First-principles data

At the PBEsol level, VNbO4 (Pmma) shows a volume of 17.6 A^3/atom.
At the r2SCAN level, the (001) facet of SrAg2Te2 (C2/c) (slab thickness = 13.5 Å) shows a surface energy σ of 0.16 J m-2.
At the HSE06 level, substitutional Al on the In site (Al_In) in corundum-type In2S3 (1/12 substitution) shows a calculated largest Eg near the Fermi energy of 1.613 eV and a calculated E_LUMO − E_HOMO of 1.613 eV. In the lab, undoped In2S3 (beta, tetragonal, I41/amd) shows a band gap of 2.0 eV (single crystal, optical absorption).
At the r2SCAN level, Sr2Cu (Pnma) shows an a of 6.924 Å, a b-axis lattice constant of 4.317 Å and a c-axis lattice parameter of 15.62 Å.
According to r2SCAN+rVV10, Tl2SnF2Cl4 (C2/m) has a heat of formation of -1.68 eV/atom.
At the r2SCAN level, neutral F at an interstitial site (F_i) in Cs5Br3I2 (C2/m) (30-atom supercell, referenced to the pure elements) shows a defect formation enthalpy ΔHf of -0.94 eV.
At the r2SCAN+rVV10 level, Rh substituting for Cu in Cu2CdSiS4 (Pmn21) (1 in 8) shows a net spin magnetic moment per cell of 2 μ_B and a largest atomic spin magnetic moment of 1.225 μ_B.
At the PBEsol level, Zr3Ti2O5 (C2/m) shows a heat of formation of -2.62 eV/atom.
At the PBEsol level, a (100)-oriented film of SrInN (approximately 10 Å thick, indexed in the unit cell of the ordered structure) shows a WF of 3.05 eV.
According to r2SCAN+D3(BJ), Sb2Te3 (P-3m1) has a volume of 33.3 A^3/atom. In experiments on Sb2Te3 (R-3m), the volume is 31.97 Å³/atom (302 K, diffraction).
At the r2SCAN level, a (111) film of PdIn2 (about 7 Å thick, with Al for the outermost In) (remark: doubtful) shows a DOS near EF (about ±0.2 eV) of 0.395 states/eV per atom.
At the PBEsol level, ScZr8 (I4/mmm) shows a DOS near EF (about ±0.2 eV) of 1.481 states/eV per atom, a GH of 27.30 GPa, an aggregate Young's modulus Y (VRH) of 74.40 GPa, an elastic constant C11 of 135.5 GPa, an elastic constant C12 of 53.57 GPa and an elastic constant C13 of 81.53 GPa.
At the PBEsol level, substitutional Ge on the Sn site (Ge_Sn) (3-fold site) in α-SnF2 (C2/c) (Ge doping level: 12.5%) shows a calculated largest Eg near the Fermi energy of 3.148 eV and a calculated E_LUMO − E_HOMO of 3.148 eV.
According to HISS, the (11-20) facet of NaFeO6I (P312) (slab thickness = 7.5 Å) has a magnetic moment of 0.44 Bohr magnetons per atom.
At the PBEsol level, SrZrAs2O8 (C2/m) (remark: doubtful) shows a hole effective mass (harmonic mean over directions) of 4.242 mₑ.
According to r2SCAN, CoAgCu3 (R3m) has a DOS near EF (about ±0.4 eV) of 0.414 states/eV per atom, a spin polarisation in the vicinity of the Fermi level of -33.02 % and a largest atomic spin magnetic moment of 2.010 μ_B.
At the r2SCAN+rVV10 level, Ru2CoNi2Al5 (P4/mmm) shows a DOS near EF (about ±0.4 eV) of 0.429 states/eV per atom, a spin polarisation in the vicinity of the Fermi level of 6.69 % and a largest atomic spin magnetic moment of 0.717 μ_B.
According to PBEsol, a neutral vacancy on the Co sublattice (V_Co) in Mn2CoGe (P4/mmm) (32-atom host supercell) has a mean outward NN displacement Δr around the defect of -0.007 Å and a maximum host-atom displacement of 0.027 Å.
At the PBEsol level, the (110) facet of LiZrPtGa (F-43m) (slab thickness = 4.4 Å) shows a calculated band gap Eg of 0.00 eV.
At the r2SCAN level, HfZr3N4 (P-6m2) shows an a of 3.175 Å and a c-axis lattice parameter of 10.95 Å.
At the PBEsol level, ZnCd4S5 (I-4) shows a hole effective mass (harmonic mean over directions) of 0.288 mₑ and a 50th-percentile optical transition energy of 5.590 eV.
According to r2SCAN, LuTaO4 (C2/m) (remark: doubtful) has a hole effective mass (harmonic mean over directions) of 5.752 mₑ.
At the r2SCAN+SOC level, the (11-20) facet of ZnInAsSe (R3m) (slab thickness = 4.2 Å) shows a CBM depth below vacuum of 3.40 eV.
According to r2SCAN+SOC, the (100) surface of Hf2Zr2CN (Cmmm) (7.5 Å film) (remark: doubtful: it includes the strain energy of another functional's geometry) has a surface energy σ of 2.21 J m-2.